DFT results

Crystal; Symmetry; Theory; Result; observed
Fe₃GaAl₂; Pmmm; r2SCAN meta-GGA; "mean Bader charge (Fe) -0.92 e; mean Bader charge (Ga) -0.15 e; mean Bader charge (Al) 1.45 e"; -
(C₁₂H₁₀O₄N₂)Cl₂; C2; r²SCAN+rVV10; "gap slope with pressure -109 meV/GPa; calculated gap slope with log volume 1.68 eV; calculated least direct gap slope with log volume 1.57 eV; hydrostatic bulk modulus 15.3 GPa"; -
Ir₃Ga₂Al; P4/mmm; r2SCAN meta-GGA; "nearest neighbours (Ir–Al) 2.60 Å; nearest neighbours (Ir–Ga) 2.62 Å"; -
Dy₂CBrCl; P3m1; r²SCAN+rVV10; volume 22.5 Å³/atom; -
Rb2Mg5P4; Cmcm; r2SCAN meta-GGA; distance to the next valence band 0.00 eV; -
BaCaOsO₆; P312; r2SCAN meta-GGA; "electron mass (in the ab plane) 1.9 m_e; electron mass (along c) 1.2 m_e"; -
ScIn₂; I4₁/amd; r2SCAN meta-GGA; "interband ε2 (3 eV) 14; interband ε2 (5 eV) 8.0"; -
Ba₄FeOs₂O₁₂; R-3m; r2SCAN meta-GGA; calculated band gap with spin-orbit coupling 0.00 eV; -
TaSbF₁₀; P-1; r²SCAN+rVV10; "electron density of states mass 1.3 m_e; effective density of conduction states at 300 K 3.9e+19 per cm³; distance to the next conduction band 0.29 eV; hole mass 20 m_e; hole density of states mass 14 m_e; effective density of valence states at 300 K 1.3e+21 per cm³"; -
SrRhPdSnSb; P4/nmm; r2SCAN meta-GGA; "states at the Fermi level per eV per atom of its element (Sr 4d) 0.38; states at the Fermi level per eV per atom of its element (Rh 4d) 0.69; states at the Fermi level per eV per atom of its element (Pd 4d) 0.16; states at the Fermi level per eV per atom of its element (Sn 5s) 0.064; states at the Fermi level per eV per atom of its element (Sn 5p) 0.34; states at the Fermi level per eV per atom of its element (Sb 5s) 0.023"; -
211 MAX phase Ti₂AlC; -; r2SCAN meta-GGA; "shear modulus 123 GPa; Young's modulus 289 GPa; Poisson ratio 0.17; density 4.04 g/cm³; hydrostatic bulk modulus 147 GPa; universal anisotropy index 0.01"; shear modulus 118 GPa, Young's modulus 270 GPa (ceramic), Poisson's ratio 0.19, density 4.1 g/cm³ (211 MAX phase), bulk modulus 144 GPa (polycrystal, ultrasonic speeds of sound)
KSrScSi2O7; P21/c; r²SCAN + spin-orbit coupling; "valence spin splitting 0.00 meV; valence spin splitting coefficient α 0.00 eV Å; conduction spin splitting 0.00 meV; conduction spin splitting coefficient α 0.00 eV Å"; -
La₂MoCrC₃; Cm; r2SCAN meta-GGA; "plasma frequency 1.98 eV; rms Fermi velocity 2.12 ×10⁵ m/s; resistivity times mean free path 29.0 ×10⁻¹⁶ Ω m²; lowest plasma frequency 1.50 eV; highest plasma frequency 2.27 eV; resistivity times mean free path along best axis 22.4 ×10⁻¹⁶ Ω m²"; -
Ag2MgTiSe4; I-4; r²SCAN+rVV10; "hole mass (in the ab plane) 1.1 m_e; hole mass (along c) 1.4 m_e"; -
Ac₂CuRuO₆; I4/m; r²SCAN+U; "field gradient Vzz (Cu) -17.1 ×10²¹ V/m²; field gradient's asymmetry (Cu) 0.00; quadrupole coupling size (Cu) 91.0 MHz; highest NQR line (Cu) 45.5 MHz; field gradient Vzz (Ac) -34.8 ×10²¹ V/m²; field gradient's asymmetry (Ac) 0.00"; -
Hf₄GePN₂; P-6m2; r2SCAN meta-GGA; states at Fermi level with spin-orbit coupling 0.24 per eV per atom; -